First-principles data

Compound	Symmetry	System	Theory	Remark	Result	experimental value
CaMoO$_4$	P4/nbm, No. 125	-	B3PW91	-	calculated lowest direct band-gap energy E$_{dir}$ 4.841 eV; median photon energy hν for optical transitions 9.460 eV	CaMoO4 (I41/a): band gap 3.87 eV (powder, optical band gap)
In3AsSb2	P-3m1	P-3m1 order with 17% unlike pairs	HSE06	doubtful: it includes the strain energy of another functional's geometry	energy difference ΔE with respect to the P-3m1 arrangement having 33% dissimilar-atom pairs -1.141 meV/atom	-